Computed values

When W₂MoSi₆ (C2/m, No. 12) (under uniaxial strain of +1.5% in the [100] direction, other dimensions fixed) is calculated with GGA-PBEsol, the mean distance to the nearest neighbour is 2.607 Å, the shortest distance from Si to its first shell of neighbours is 2.603 Å and the longest distance from Si to its first shell of neighbours is 2.656 Å.
We ran PET-OMAD-S (machine-learned potential) on HfZr₂N₃ (P-3m1, No. 164) (under uniaxial strain of -2.4% in the [11-20] direction) and found that its volume is 11.5 Å³ per atom.
We ran r2SCAN+D3(BJ)-ATM on Ta₂Mo₂O₁₁ (R-3m, No. 166) (2 GPa) and found that its theoretical band gap is 3.15 eV.
When Pb₂HfRuO₆ (P4/mmm, No. 123) (6 GPa) is calculated with GGA-PBE, the volume is 13.1 Å³ per atom.
We ran r2SCAN meta-GGA on a sheet of Bi3AsSe6 (remark: doubtful) and found that its electron affinity is 5.16 eV.
When MnFe₂Ni₃ (Pmma, No. 51) is calculated with PET-OMat-S (machine-learned potential), the shear modulus (Hill average) is 70.67 GPa, the Young's modulus (Hill average) is 174.3 GPa, the Poisson's ratio (Hill average) is 0.233, the longitudinal speed of sound in a polycrystal is 4.924 km/s, the transverse speed of sound in a polycrystal is 2.906 km/s and the elastic Debye temperature is 426.8 K.
When Mg₅Zn₂O₇ (C2/m, No. 12) (under uniaxial strain of +3% in the [010] direction) is calculated with HSE06@PBE, the theoretical smallest direct gap is 5.243 eV.
When B2 MnZn (biaxial ε_∥ = -0.8%, (001) plane) is calculated with r2SCAN meta-GGA, the theoretical band gap is 0.00 eV.
We ran PET-OMAD-S (machine-learned potential) on Hg₄CdSeTe₄ (R3m, No. 160) and found that its volume is 33.4 Å³ per atom.
We ran rigid-ion Morse (force field) on zinc metastannate (R3c, No. 161) (under uniaxial strain of +1.5% in the [0001] direction) and found that its energy relative to the unstrained cell is 1.883 meV/atom and its uniaxial stress, positive in tension is 3.663 GPa.
When Zn2SeTe (P2/m) (on the lattice of Mn2SeTe) is calculated with revTPSS (remark: doubtful), the density of states within about 0.4 eV of the Fermi level is 0.325 states/eV per atom.
We ran rev-vdW-DF2 on GeSb₂Se₄ (I-4m2, No. 119) and found that its volume is 26.9 Å³ per atom.
As measured, unstrained SnTe (Fm-3m) has a volume of 31.11 Å³/atom (diffraction). We ran GGA-PBEsol on rock-salt tin(II) telluride (Fm-3m, No. 225) (biaxial ε_∥ = +0.75%, (0001) plane) and found that its volume is 31.3 Å³ per atom.
When Ta2W2Se7Te (P1) (+2.4% uniaxial strain along [001]) is calculated with r2SCAN+D3(BJ), the lattice constant a is 3.388 Å, the lattice constant b is 6.021 Å, the lattice constant c is 13.51 Å, the density is 8.784 g/cm³, the mean distance to the nearest neighbour is 2.574 Å and the shortest distance from Se to its first shell of neighbours is 2.545 Å.
When CuIn₄GaS₈ (F-43m, No. 216) (biaxial ε_∥ = +2%, (111) plane) is calculated with r2SCAN meta-GGA, the theoretical band gap is 0.00 eV.
We ran PBE+D4 on CuBiF₄ (Cmmm, No. 65) (12 GPa) (remark: doubtful) and found that its density of states within about 0.2 eV of the Fermi level is 0.330 states/eV per atom.
When WTiO₄ (P-6m2, No. 187) is calculated with PBE+D3(BJ) (remark: doubtful), the density of states within about 0.2 eV of the Fermi level is 0.154 states/eV per atom.
When Sc₂BiFeO₆ (Cm, No. 8) is calculated with PET-OMat-S (machine-learned potential), the volume is 18.0 Å³ per atom.
We ran PBE+D3(BJ) on Zn₂PBr (R3m, No. 160) and found that its formation energy is -0.41 eV per atom.
We ran GGA-PBEsol on Ga4SbP3As2 (Cm) (-2% biaxial strain in the (001) plane) and found that its energy relative to the unstrained cell is 5.139 meV/atom and its mean in-plane stress, positive in tension is -1.789 GPa.
We ran GGA-PBEsol on Th₂Cu (I4/mcm, No. 140) and found that its density of states within about 0.2 eV of the Fermi level is 1.113 states/eV per atom.
When InGa₂BP₄ (P3m1, No. 156) (P3m1 configuration, 30% heteroatomic pairs) is calculated with GGA-PBE, the formation energy is -0.10 eV per atom.
When rhombohedral aluminium carbide (R-3m, No. 166) (biaxial ε_∥ = +3%, (0001) plane) is calculated with r2SCAN meta-GGA, the hole mass (harmonic mean over directions) is 0.717 m_e, the energy relative to the unstrained cell is 26.39 meV/atom and the mean in-plane stress, positive in tension is 11.83 GPa.
When NbRuIrCo (Pmmm, No. 47) is calculated with MACE-MPA-0 (machine-learned potential), the volume is 14.1 Å³ per atom.
We ran GGA-PBEsol on ordered Sc₀.₅Al₀.₅N (P4/mmm, No. 123) and found that its elastic constant C33 is 405.0 GPa, its elastic constant C44 is 201.4 GPa, its Poisson's ratio (Hill average) is 0.190, its longitudinal speed of sound in a polycrystal is 10.55 km/s, its transverse speed of sound in a polycrystal is 6.528 km/s and its elastic Debye temperature is 996.5 K.
We ran PET-MAD-S 1.6 (machine-learned potential) on Sn₃SSe₂ (Immm, No. 71) and found that its bulk modulus is 51 GPa.
When In₂Ga₃PSb₄ (R3m, No. 160) (biaxial ε_∥ = -1%, (10-10) plane) is calculated with GGA-PBE (remark: doubtful: the k-mesh, or the interpolation on it, may be too coarse), the density of states within about 0.2 eV of the Fermi level is 0.084 states/eV per atom.
We ran vdW-DF-cx on BiI (P63/mmc) and found that its density of states within about 0.2 eV of the Fermi level is 1.022 states/eV per atom and its mean Fermi velocity is 4.786 10⁵ m/s.
Experiment gives ZnF2 (P42/mnm) a volume of 11.55 Å³/atom (diffraction). We ran GGA-PBEsol on rutile zinc difluoride and found that its volume is 11.7 Å³ per atom.
When In3AlO6 (R3) (-0.8% biaxial strain in the (0001) plane) is calculated with GGA-PBE, the mean electron effective mass is 0.20 electron masses.
We ran GGA-PBE on a 2D sheet of InGaSSe and found that its lattice constant a is 3.864 Å, its mean distance to the nearest neighbour is 2.525 Å and its height between the outermost atoms is 5.020 Å.
When SnSeTe (P6₃mc, No. 186) (0.5 GPa) is calculated with PBE+D3(BJ), the density of states within about 0.2 eV of the Fermi level is 0.567 states/eV per atom.